Within DFT (PBE), Nd6Ni13Al4 [Im-3m] is found to have a length of lattice vector a of 9.153 Å.
Within DFT (PBE), edgarbaileyite (Hg<sub>6</sub>Si<sub>2</sub>O<sub>7</sub>) (uniaxially strained by -1% along [010]) is found to have a hole effective mass m<sub>h</sub>* harmonically averaged over directions of 0.679 mₑ.
Experimentally, unstrained WSe2 (P63/mmc) has a volume of 20.26 Å³/atom (diffraction). 2H-tungsten(IV) selenide ((0001) biaxial strain, ε = -1%) was studied in DFT-LDA, where its volume equals 19 Å^3/atom.
orthorhombic intermetallic Au<sub>4</sub>CuIn<sub>2</sub>Sn [Pmm2] was studied in DFT (PBE) (remark: doubtful: the k-mesh, or the interpolation on it, may be too coarse), where its DOS within ~0.2 eV of E<sub>F</sub> equals 0.337 states/eV per atom.
In experiments on unstrained Na2Ti2Sb2O (I4/mmm), the volume is 20.40 Å³/atom (diffraction). tetragonal Na<sub>2</sub>Ti<sub>2</sub>Sb<sub>2</sub>O [I4/mmm] ((001) biaxial strain, ε = -2.4%) was studied in MACE-MPA-0 (machine-learned potential), where its volume equals 20 Å^3/atom.
orthorhombic Sr<sub>3</sub>CaSe<sub>4</sub> (strontium calcium selenide) [Cmmm] ((001) biaxial strain, ε = -1.6%) was studied in r²SCANh, where its calculated E<sub>g</sub> (direct) equals 3.100 eV.
Within PBE+D3(BJ), hexagonal BiTaTe<sub>4</sub> (bismuth tantalum telluride) [P-6m2] is found to have a DOS within ~0.2 eV of E<sub>F</sub> of 0.854 states/eV per atom.
trigonal VW<sub>3</sub>CN<sub>3</sub> [P3m1] was studied in DFT (PBEsol), where its length of lattice vector a equals 2.842 Å, its lattice constant c equals 11.19 Å, its calculated density equals 13.93 g cm⁻³ and its average nearest-neighbor distance ⟨d<sub>NN</sub>⟩ equals 2.146 Å.
Within DFT (PBEsol), tetragonal NbTaGe<sub>2</sub> (niobium tantalum germanide) [P4/mmm] is found to have a calculated E<sub>gap</sub> of 0.0 eV.
trigonal Ba<sub>2</sub>SrSi<sub>6</sub> (barium strontium silicide) [P-3m1] ((10-10) biaxial strain, ε = -0.75%) was studied in DFT (PBEsol), where its DOS within ~0.2 eV of E<sub>F</sub> equals 0.315 states/eV per atom, its elastic strain energy equals 0.950 meV/atom and its average in-plane normal stress (+ tensile, − compressive) equals -0.774 GPa.
Within SevenNet-l3i5 (machine-learned potential), Ga5Al3N8 [Cm] (-0.75% uniaxial strain along [001]) is found to have a volume of 11 Å^3/atom.
cubic YTiO<sub>3</sub> (yttrium titanium oxide) [Pm-3m] was studied in DFT (PBE), where its DOS within ~0.2 eV of E<sub>F</sub> equals 0.393 states/eV per atom, its Hill shear modulus equals 58.90 GPa, its E<sub>VRH</sub> equals 160.0 GPa, its C<sub>11</sub> equals 340.5 GPa, its C<sub>12</sub> equals 111.9 GPa and its C<sub>44</sub> equals 36.52 GPa.
Within revPBE, orthorhombic intermetallic HfTa [Cmmm] is found to have a DOS within ~0.4 eV of E<sub>F</sub> of 1.569 states/eV per atom.
Within LAK, Al2PAs [Cm] (+0.5% uniaxial strain along [100]) (remark: doubtful: it includes the strain energy of another functional's geometry) is found to have an elastic strain energy of -0.435 meV/atom.
tetragonal Li<sub>2</sub>TaNbSe<sub>6</sub> (lithium tantalum niobium selenide) [P4/m] was studied in DFT-LDA, where its DOS within ~0.2 eV of E<sub>F</sub> equals 0.267 states/eV per atom.
Within DFT (PBE), wurtzite magnesium telluride is found to have a hole effective mass m<sub>h</sub>* harmonically averaged over directions of 0.455 mₑ.